{"formula": "trigonal FeNiS", "sg": "P-3m1", "xc": "rev-vdW-DF2", "crystallographic density D_x [g/cc]": 6.421, "avg. NN distance r_NN [Å]": 2.166, "unit-cell parameter a [Å]": 3.731, "length of lattice vector c [Å]": 6.291, "average S-site bond length (7 nearest neighbors) [Å]": 2.225}
{"formula": "orthorhombic C3H20N4Se10", "sg": "Fmm2", "case": "constrained to the C3H20N4S10 lattice", "xc": "HSE06+D3", "electron effective mass m* [mₑ]": 0.84}
{"formula": "orthorhombic Ba3SiSe", "sg": "Imma", "xc": "PBEsol", "theoretical E_g (direct) [eV]": 0.222}
{"formula": "V11Ni", "sg": "Immm", "xc": "r2SCAN", "remark": "doubtful: the average over energy may be far from the value at the Fermi level itself, and can even change the other way", "density of states within about 0.4 eV of the Fermi energy [states/eV per atom]": 1.181}
{"formula": "KSeO4", "sg": "P-1", "case": "+2.25% uniaxial strain along [100]", "xc": "HSE06", "theoretical VBM–CBM gap [eV]": 5.70}
{"formula": "hexagonal NbS", "sg": "P-6m2", "case": "uniaxial [1-100] strain of +1.5%", "xc": "LDA (VWN)", "density of states within about 0.2 eV of the Fermi energy [states/eV per atom]": 0.632, "avg. Fermi velocity v_F [10⁵ m/s]": 5.540}
{"formula": "tetragonal MgCuAs", "sg": "I41md", "xc": "PBEsol", "density of states within about 0.2 eV of the Fermi energy [states/eV per atom]": 0.300}
{"formula": "orthorhombic AgCu2O4", "sg": "Imma", "xc": "MACE-MPA-0 (machine-learned potential)", "relative energy taking the P-1 atomic ordering with 67% unlike-species pairs as zero [meV/atom]": 34.56}
{"formula": "rhombohedral Ba2ZnTeO6", "sg": "R-3m", "xc": "DD-r2SCANH", "theoretical VBM–CBM gap [eV]": 5.00, "measured": "band gap = 3.52 eV (12-layer polytype, powder, UV-visible absorption)"}
{"formula": "β-BiNbO4", "case": "-1% (010) biaxial strain", "xc": "r2SCAN", "unit-cell parameter a [Å]": 5.492, "b [Å]": 7.694, "length of lattice vector c [Å]": 7.861, "crystallographic density D_x [g/cc]": 7.479, "avg. NN distance r_NN [Å]": 1.983, "shortest O–neighbor distance in the first coordination shell [Å]": 1.855, "measured": "BiNbO4 (P-1): a = 5.538, b = 7.618, c = 7.932 Å (single crystal, single-crystal X-ray diffraction, on the paper's own axes); unstrained BiNbO4 (phase not stated): density = 7.297 g/cm³ (from XRD lattice parameters)"}
{"formula": "SrLiP", "sg": "P63/mmc", "xc": "SCAN+rVV10", "ΔH_f [eV/atom]": -1.16}
{"formula": "tetragonal GaAlPSb", "sg": "P-4m2", "xc": "HSE06", "theoretical E_g (direct) [eV]": 1.034}
{"formula": "rhombohedral C6F15P", "sg": "R-3", "case": "at 1.5 GPa", "xc": "MGGAC", "theoretical VBM–CBM gap [eV]": 5.67}
{"formula": "WSe2", "sg": "P21/m", "xc": "RPA@r2SCAN", "ΔH_f [eV/atom]": -0.50, "measured": "WSe2 (P63/mmc): formation enthalpy = -185.3 kJ/mol, or -0.6402 eV/atom (298 K)"}
{"formula": "tetragonal WPd2NiGe2", "sg": "P-4m2", "xc": "MGGAC", "density of states within about 0.2 eV of the Fermi energy [states/eV per atom]": 0.955}
{"formula": "tetragonal BaAg2CuF8", "sg": "I-4", "xc": "PBEsol", "volume per atom [Å³/atom]": 13.9}
{"formula": "Sc4Te3Se", "sg": "Cmmm", "case": "Imma order with 42% unlike pairs", "xc": "r2SCAN", "crystallographic density D_x [g/cc]": 5.471, "avg. NN distance r_NN [Å]": 2.791, "unit-cell parameter a [Å]": 8.210, "b [Å]": 11.61, "length of lattice vector c [Å]": 4.087}
{"formula": "rhombohedral InTlF6", "sg": "R-3", "xc": "revTPSS", "electron effective mass m* [mₑ]": 0.52}
{"formula": "monoclinic V3GaO8", "sg": "Cm", "case": "spin polarization neglected", "xc": "r2SCAN", "volume per atom [Å³/atom]": 11.2}
{"formula": "tetragonal SnSe", "sg": "I4/m", "xc": "PET-OMat-S (machine-learned potential)", "volume per atom [Å³/atom]": 35.8, "measured": "SnSe (Fm-3m): volume = 27.27 Å³/atom (diffraction)"}
{"formula": "trigonal BaMgAg2Nb2O8", "sg": "P-3", "case": "constrained to the BaMgAg2As2O8 lattice", "xc": "PBEsol", "elastic stiffness c33 [GPa]": 146.5, "elastic stiffness c44 [GPa]": 30.78, "Poisson's ratio ν_H in the Hill approximation": 0.388, "longitudinal sound velocity v_l (polycrystalline) [km/s]": 5.075, "aggregate shear-wave velocity V_S [km/s]": 2.172, "Debye characteristic temperature from elastic data [K]": 307.4}
{"formula": "LuAsO4", "sg": "P4/nbm", "xc": "HSE06", "theoretical E_g (direct) [eV]": 5.077}
{"formula": "hexagonal LaYNi4Ga2", "sg": "P-6m2", "xc": "PET-OMat-S (machine-learned potential)", "ΔH_f [eV/atom]": -0.53}
{"formula": "SnSb3", "sg": "R-3m", "xc": "r2SCAN", "volume per atom [Å³/atom]": 30.7}
{"formula": "SnGeAs4Se8", "case": "sheet", "xc": "PBEsol", "ΔH_f [eV/atom]": -0.16}
{"formula": "cubic Kr", "sg": "Fm-3m", "case": "+3% (111) biaxial strain", "xc": "SCAN", "electron effective mass m* [mₑ]": 0.54, "measured": "unstrained Kr (solid, Fm-3m): electron mass = 0.5 m_e (from Wannier series of methyl iodide impurity, impurity absorption spectra)"}
{"formula": "tetragonal TaPt3", "sg": "I4/mmm", "xc": "AM05", "density of states within about 0.2 eV of the Fermi energy [states/eV per atom]": 0.342}
{"formula": "ZrAg5", "sg": "P4/mmm", "xc": "r2SCAN", "density of states within about 0.2 eV of the Fermi energy [states/eV per atom]": 0.478}
{"formula": "triclinic C6H8O4", "sg": "P1", "case": "at 4 GPa", "xc": "rVV10", "volume per atom [Å³/atom]": 7.5, "measured": "C6H8O4 (P1) at ambient pressure: volume = 9.21 Å³/atom (293 K, diffraction)"}
{"formula": "monoclinic K2PdHg2Cl8", "sg": "C2/m", "xc": "WC", "remark": "doubtful: it relaxed to a cell whose proportions differ from the given one's by over 8%", "ΔH_f [eV/atom]": -1.35}
{"formula": "orthorhombic Zr2Zn3Al3", "sg": "Pmmm", "case": "-1.5% (100) biaxial strain", "xc": "PBEsol", "density of states within about 0.2 eV of the Fermi energy [states/eV per atom]": 0.296, "elastic strain energy [meV/atom]": 5.783, "average in-plane normal stress (+ tensile, − compressive) [GPa]": -3.709}
{"formula": "Mg2NCl", "sg": "R-3m", "xc": "PET-OMat-S (machine-learned potential)", "remark": "without LO-TO splitting", "highest phonon wavenumber at q = 0 (without LO–TO splitting) [1/cm]": 460}